* Sn2AlTaO6 (space group P4/mmm): PBEsol computed smallest direct gap 1.061 eV
* ordered Mg₀.₂₅Zn₀.₇₅O (space group No. 6): PBEsol computed smallest direct gap 1.221 eV; vs measured: Mg0.25Zn0.75O (alloy, wurtzite, P63mc): band gap 3.8 eV (film, 300 K, optical absorption)
* ordered In₀.₅Al₀.₅Sb (space group No. 160), sheared by +6.75% between the [112̄0] and [0001] axes: GW (G0W0@PBE) computed smallest direct gap 0.386 eV
* ScSnSe₂I (space group No. 119), under uniaxial strain of +3% in the [001] direction: LDA computed smallest direct gap 0.528 eV
* ordered Sn₀.₅Ge₀.₅O₂ (space group No. 150), pressure: 0.5 GPa: rev-vdW-DF2 computed smallest direct gap 2.272 eV
* YInGa₂O₆ (space group No. 155), using the YInAl₂O₆ cell parameters: PBEsol computed smallest direct gap 2.509 eV
* tin selenide, freestanding sheet: HSE06 computed smallest direct gap 1.159 eV
* zirconia (space group No. 137): HSE06 computed smallest direct gap 5.871 eV; vs measured: ZrO2 (tetragonal, P42/nmc): smallest direct gap 5.87 eV (film, nanostructure, 5 nm layers in Al2O3 nanolaminate, Al2O3 absorption subtracted, optical transmission and reflection)